Calculated properties

At the DFT-PBEsol level, the (010) surface of orthorhombic PdGe (7.2 Å film) shows a surface formation energy of 1.4 J m⁻². According to rev-vdW-DF2, 2H-MoTe2 [P63/mmc] has a volume per atom of 26 A^3/atom. When it is measured, the volume is 24.96 Å³/atom (diffraction). At the DFT-PBE level, Ta2WSi6 [C222] shows a DOS near E_F (about ±0.2 eV) of 0.284 states/eV per atom. According to DFT-PBEsol, the (10-10) surface of wurtzite SnC (6.1 Å film, hydrogen-capped) has a VBM depth below vacuum of 4.6 eV. At the DFT-PBE level, v_Ga (q = 0) (site 1 of 3) in Ga3Al3P2As4 [P3m1] (36-atom cell, from the pure elements) (remark: doubtful: it includes the strain energy of another functional's geometry) shows a defect formation energy of 2.8 eV. According to DFT-r2SCAN, Ca6BiSiN2 [Fm-3m] has a lattice parameter a of 9.665 Å. At the DFT (LDA) level, ThAu2Al2 [P4/nmm] shows a DOS near E_F (about ±0.4 eV) of 0.450 states/eV per atom. At the rev-vdW-DF2 level, a nanosheet of CuSnO2 [P4mm] (3 layers) shows a mean distance to the closest neighbouring atom of 2.021 Å, a distance between the outermost atomic planes of 10.56 Å and an average spacing between neighboring layers of 4.498 Å.